Calculated properties

[r2SCAN] ordered Sr0.25Ca0.75Cu [No. 156], +1% uniaxial strain along [1-100]: volume per atom = 28 Å³ per atom
[r²SCAN+D3(BJ)] Bi3S3O2 [I4/mmm]: volume per atom = 21 Å³ per atom; vs expt.: volume = 20.31 Å³/atom (diffraction)
[HSE06] KO3Ta [No. 221], -2% biaxial strain in the (110) plane: volume per atom = 12 Å³ per atom; vs expt.: unstrained KO3Ta (Pm-3m): volume = 12.69 Å³/atom (298 K, diffraction)
[r2SCAN] Au2Lu [No. 191]: volume per atom = 21 Å³ per atom
[mBEEF] Ag8Ge [No. 139]: volume per atom = 17 Å³ per atom
[SevenNet-l3i5 (machine-learned potential)] BiF6V [No. 148]: volume per atom = 18 Å³ per atom
[PBEsol] AsNaO6Sc2 [No. 146]: volume per atom = 11 Å³ per atom
[r2SCAN] Co4Ir2MoTi [No. 38]: volume per atom = 12 Å³ per atom
[LDA+U] Cl5MnSc [No. 15], spins parallel (remark: doubtful: it relaxed to a cell whose proportions differ from the given one's by over 8%): volume per atom = 25 Å³ per atom
[PET-OMat-S+D3(BJ) (machine-learned potential)] Cs2SeCl2Br4 [I4/mmm]: volume per atom = 34 Å³ per atom
[r2SCAN] Bi2Hf3RuZr3 [No. 189]: volume per atom = 22 Å³ per atom
[PBEsol] GeCO4 [I-4]: volume per atom = 11 Å³ per atom
[MACE-MPA-0 (machine-learned potential)] CrSb2Ti6 [No. 38] (remark: doubtful: it relaxed to a cell whose proportions differ from the given one's by over 8%): volume per atom = 18 Å³ per atom
[PBEsol] AuRuTi4 [No. 123]: volume per atom = 16 Å³ per atom
[r2SCAN] BaLa2O2 [No. 139], +2% biaxial strain in the (110) plane: volume per atom = 36 Å³ per atom
[MACE-MPA-0 (machine-learned potential)] chalcopyrite CuAlS2 [I-42d], +2% biaxial strain in the (110) plane: volume per atom = 19 Å³ per atom; vs expt.: unstrained CuAlS2 (I-42d): volume = 18.38 Å³/atom (diffraction)
[PBEsol] Ba2BiDyO6 [No. 225]: volume per atom = 16 Å³ per atom; vs expt.: volume = 15.81 Å³/atom (diffraction)
[HSE06] FeRuSc10 [No. 2]: volume per atom = 22 Å³ per atom
[MACE-MPA-0 (machine-learned potential)] PdSeSnTe3 [No. 156], +1.5% biaxial strain in the (0001) plane: volume per atom = 27 Å³ per atom
[r²SCAN+D3(BJ)] Nb2S4Se2W [No. 156]: volume per atom = 20 Å³ per atom
[PET-OMAD-S+D3(BJ) (machine-learned potential)] AlAsIn4P4 [No. 160]: volume per atom = 24 Å³ per atom
[PBEsol] Ag2AsCuSe4 [No. 42]: volume per atom = 24 Å³ per atom
[r2SCAN] BaP10Si7 [No. 1]: volume per atom = 21 Å³ per atom
[SevenNet-l3i5 (machine-learned potential)] CsCl-type MnPd (remark: not the ground state): volume per atom = 15 Å³ per atom; vs expt.: volume = 15.63 Å³/atom (diffraction)
[CHGNet 0.3.0 (machine-learned potential)] AlIr [No. 198]: volume per atom = 14 Å³ per atom
[r²SCAN+rVV10] Fe2Ga2O5 [P-3m1]: volume per atom = 11 Å³ per atom
[PBEsol] Au2CoPdSn4 [No. 12], -2.4% biaxial strain in the (100) plane: volume per atom = 19 Å³ per atom
[PBEsol+D3] cubic CsF3Pb: volume per atom = 22 Å³ per atom; vs expt.: volume = 22.12 Å³/atom (diffraction)
[PET-OMat-S (machine-learned potential)] h-Fe3O4 [No. 63], at 5 GPa (remark: not the ground state): volume per atom = 10 Å³ per atom; vs expt.: Fe3O4 (Fd-3m) at ambient pressure: volume = 10.50 Å³/atom (diffraction)
[r2SCAN] TiSe [Pnma], -3.6% biaxial strain in the (001) plane: volume per atom = 17 Å³ per atom; vs expt.: unstrained TiSe (Pnma): volume = 17.56 Å³/atom (diffraction)
[PBE+U] CoF2O3W [No. 63]: volume per atom = 13 Å³ per atom
[PBEsol] NiCu4 [P42/m]: volume per atom = 11 Å³ per atom